Formula  Functional  Remark  Result  measured
caesium silver indium chloride double perovskite  PBEsol  without LO-TO splitting  highest optical phonon frequency at Γ 276 cm-1  highest zone-centre phonon = 298 cm⁻¹ (powder, Raman spectroscopy)
R-diniobium pentoxide  GLLB-SC  -  computed electronic band gap 4.44 eV  Nb2O5 (phase not stated): band gap = 3.4 eV (approximate)